Calculated properties

We ran DFT (r2SCAN) on CdMg₂SO₂ (space group Cm, monoclinic) and found that its E_f is -1.89 eV atom⁻¹.
When TiNiCu (space group I4mm, tetragonal) is calculated with DFT (r2SCAN), the E_f is -0.32 eV atom⁻¹.
When LaAlSn (space group P-6m2) is calculated with AM05+SOC, the E_f is -0.60 eV atom⁻¹.
When MoNi₃Zn₂ (space group P4/mmm, tetragonal) is calculated with OFR2 (remark: doubtful: it includes the strain energy of another functional's geometry), the E_f is -0.18 eV atom⁻¹.
We ran r2SCAN+rVV10 on CsK₃Pb₄O₆ (space group R3, rhombohedral) and found that its E_f is -1.43 eV atom⁻¹.
We ran PET-OMat-S (machine-learned potential) on Be2SnSiAs4 (space group I-4) and found that its E_f is -0.19 eV atom⁻¹.
When Sc₂RhSn (space group P4/mmm, tetragonal) is calculated with RPA@r2SCAN (remark: doubtful: it includes the strain energy of another functional's geometry), the E_f is -0.77 eV atom⁻¹.
We ran DFT (PBEsol) on Ba2SrSeO6 (space group Fm-3m) and found that its E_f is -2.22 eV atom⁻¹.
When BaTiIrGa (space group F4̄3m, cubic) is calculated with DFT (LDA), the E_f is 0.06 eV atom⁻¹.
When Y2Ag3AuIn2 (space group P-4m2) is calculated with TM, the E_f is -0.47 eV atom⁻¹.
When MgSc₃Ru₂ (space group P4/mmm, tetragonal) is calculated with WC (remark: doubtful: it includes the strain energy of another functional's geometry), the E_f is -0.45 eV atom⁻¹.
We ran rVV10 on HfSTe (space group P6̄m2, hexagonal) and found that its E_f is -0.99 eV atom⁻¹.
We ran SG4 on KLuPo2 (space group P63/mmc) (remark: doubtful: it includes the strain energy of another functional's geometry) and found that its E_f is -0.98 eV atom⁻¹.
We ran r2SCAN+D3(BJ) on Ti₂WMoS₂Se₆ (space group Pmm2, orthorhombic) and found that its E_f is -0.93 eV atom⁻¹.
We ran DFT (r2SCAN) on Mg₆S₂Te₃Se (space group P1, triclinic) and found that its E_f is -1.30 eV atom⁻¹.
When Zr3TiN4O2 (space group Amm2) is calculated with DFT (PBEsol) (remark: doubtful: it relaxed to a cell whose proportions differ from the given one's by over 8%), the E_f is -2.13 eV atom⁻¹.
We ran DFT (PBEsol) on ordered Ba₀.₅Sr₀.₂₅Ca₀.₂₅ (space group F4̄3m, cubic) and found that its E_f is 0.02 eV atom⁻¹.
We ran DFT (r2SCAN) on Ti₂PdAg (space group Fm3̄m, cubic) and found that its E_f is -0.17 eV atom⁻¹.
When ordered Si₀.₅Ge₀.₅ (space group P6₃/mmc, hexagonal) is calculated with DFT (r2SCAN), the E_f is 0.47 eV atom⁻¹.
When In₃PSb₂ (space group P3m1, trigonal) is calculated with DFT (PBEsol), the E_f is -0.07 eV atom⁻¹.
We ran rev-vdW-DF2 on In₂Ga₂AlAs₅ (space group I4̄m2, tetragonal) and found that its E_f is -0.28 eV atom⁻¹.
We ran DFT (PBEsol) on Rb₂AgBi (space group Cmcm, orthorhombic) and found that its E_f is -0.29 eV atom⁻¹.
When Al₃AsSb₂ (space group P6₃mc, hexagonal) is calculated with r2SCAN+SOC (remark: doubtful: it includes the strain energy of another functional's geometry), the E_f is -0.34 eV atom⁻¹.
We ran MACE-MPA-0 (machine-learned potential) on NbB2 (space group I41/amd) and found that its E_f is -0.72 eV atom⁻¹. When NbB2 (P6/mmm) is measured, the formation enthalpy is -251 kJ/mol, or -0.8673 eV/atom.